Calculated properties

crystal, space group, case, functional, remark, effective mass of electrons [m0], measured
GeSiO4, Cmmm, "+2% biaxial strain in the (001) plane, other dimensions held", mBJ, -, 0.38, -
AlInN2, P3m1, -, rev-vdW-DF2, -, 0.12, -
Se2Sr, I4/mmm, -, WC, doubtful: the gap is so narrow that the bands may be inverted, 0.27, -
CdGe2I6, P-3m1, +2% biaxial strain in the (0001) plane, GLLB-SC, -, 0.71, -
HfSi5N8, I-4, -, GFN1-xTB (tight binding), -, 4.35, -
CdAl2O4, R3m, -, GGA-PBEsol, -, 0.31, -
GeO8Si2Sn, Immm, -, r²SCAN, -, 0.33, -
defect chalcopyrite Ga2HgS4, -, +2% uniaxial strain along [001], GGA-PBE, -, 0.19, -
AsGa4P2Sb, I-4, +1.6% biaxial strain in the (110) plane, GGA-PBEsol, -, 0.05, -
Li8OS3, Pm-3m, +2.25% biaxial strain in the (001) plane, GGA-PBE, -, 0.46, -
Ga6AlP3As4, R3m, +1% biaxial strain in the (0001) plane, RPBE, -, 0.20, -
Rb2AgSbBr6, Fm-3m, -, r²SCAN, -, 0.28, -
AlSe, C2/m, -, PBEsol+D3(BJ), -, 0.42, -
antiferrodistortive O3SrTi, -, -2.4% biaxial strain in the (001) plane, mBJ, -, 0.89, "unstrained O3SrTi (I4/mcm): electron mass 1.5 m_e (single crystal, quantum oscillations)"
SrPbZrTiO6, Pmm2, -, GGA-PBEsol, doubtful, 0.75, -
PtS4Sn, P3m1, "+1.6% biaxial strain in the (0001) plane, other dimensions held", LDA, -, 0.53, -
Ge2N8Si3Sn, Pm, -, GGA-PBEsol, -, 0.37, -
Ba2TiSnO6, Fm-3m, -, GGA-PBEsol, -, 0.47, -
AlGaO6Sc2, Cm, -, GGA-PBE, -, 0.46, -
Bi2ClLuO4, P4/mmm, -, PBE+U, -, 0.27, -
AlO4Ta, Pbcn, -0.5% biaxial strain in the (001) plane, GGA-PBEsol, doubtful, 0.85, -
O6PbSn2Sr, P4/mmm, -, GGA-PBE, -, 0.21, -
Te2W, -, 2D slab, GGA-PBE, -, 0.31, -
InGa3Se3S, P3m1, -, PBE+D3(BJ), -, 0.12, -
In4SeS3, P3m1, -, LDA, -, 0.11, -
C3Si2Ti, P3m1, -2.25% biaxial strain in the (0001) plane, GGA-PBEsol, -, 0.64, -
Ag2Mg3S4, P-43m, -, PBE+D3(BJ), -, 0.15, -
BaGe2O5, P-1, -, LAK, -, 0.34, -
MoS2Se2W, -, 2D slab, GGA-PBE, -, 0.44, -
BaSrTi2O6, P4/mmm, +1.5% biaxial strain in the (001) plane, GGA-PBE, -, 0.58, -
MgO2Zn, Pm, -2.25% biaxial strain in the (001) plane, GGA-PBE, -, 0.28, -
Ba2O6TiZr, Fm-3m, +3% uniaxial strain along [001], LDA, -, 0.59, -